{"compound": "cubic SnTi3", "space_group": "Pm-3n, #223", "method": "DFT-PBE", "largest atomic magnetic moment [μB]": 0.13, "saturation magnetization [T]": 0.09, "unsigned degree of spin polarisation at EF [%]": 6, "energy by which FM order is favored over the best competing order [meV per magnetic atom]": 0.8}
{"compound": "trigonal Cs2F6NiPd", "space_group": "P-3m1, #164", "method": "r²SCAN+U", "cell volume per atom [Å³ per atom]": 16.8}
{"compound": "monoclinic GaTaO4 (gallium tantalate)", "space_group": "Pc, #7", "method": "HSEsol", "calculated bandgap [eV]": 4.89, "observed": "GaTaO4 (P2/c): band gap 4.61 eV (powder, diffuse reflectance)"}
{"compound": "tetragonal TlInSe2 (thallium indium diselenide)", "space_group": "I-4m2, #119", "method": "r²SCAN+rVV10", "density ρ [g/cc]": 6.91, "E_compound − E_competing phases [meV atom⁻¹]": 40, "cohesive energy per atom [eV atom⁻¹]": 3.23, "observed": "TlInSe2 (tetragonal, I4/mcm): density 7.18 g/cm³ (single crystal, 293 K)"}
{"compound": "Ho2SeS2", "space_group": "C2", "method": "DFT-HSE06", "remark": "4f levels left out", "calculated lowest direct bandgap [eV]": 3.24}
{"compound": "elpasolite Cs2KAlF6", "space_group": "Fm-3m", "method": "DFT-HSE06", "calculated bandgap [eV]": 8.99}
{"compound": "Li2TiO3", "space_group": "Cc", "method": "DFT-PBE", "density ρ [g/cc]": 2.66, "E_compound − E_competing phases [meV atom⁻¹]": 43, "cohesive energy per atom [eV atom⁻¹]": 5.58, "observed": "Li2TiO3 (C2/c): density 3.43 g/cm³"}
{"compound": "hexagonal Sc7Sn", "space_group": "P-6m2, #187", "method": "DFT-PBE", "density ρ [g/cc]": 3.76, "E_compound − E_competing phases [meV atom⁻¹]": 43, "cohesive energy per atom [eV atom⁻¹]": 4.19, "total DOS at the Fermi energy [per eV per atom]": 1.50}
{"compound": "triclinic BaGa2GeSe6 (BGGSe)", "space_group": "P1, #1", "method": "DFT-PBEsol", "formation energy per atom [eV atom⁻¹]": -0.82}
{"compound": "tetragonal ordered Mg0.8Zn0.2Zr", "space_group": "P4/mmm, #123", "method": "DFT-r2SCAN", "density ρ [g/cc]": 4.72, "E_compound − E_competing phases [meV atom⁻¹]": 11, "cohesive energy per atom [eV atom⁻¹]": 3.73, "total DOS at the Fermi energy [per eV per atom]": 0.66}
{"compound": "rhombohedral Gd2H4Y", "space_group": "R-3m, #166", "method": "DFT-r2SCAN", "density ρ [g/cc]": 6.17, "E_compound − E_competing phases [meV atom⁻¹]": 33, "cohesive energy per atom [eV atom⁻¹]": 3.70, "total DOS at the Fermi energy [per eV per atom]": 0.30}
{"compound": "rhombohedral ClLi4N", "space_group": "R-3m, #166", "method": "DFT-HSE06", "calculated bandgap [eV]": 2.82}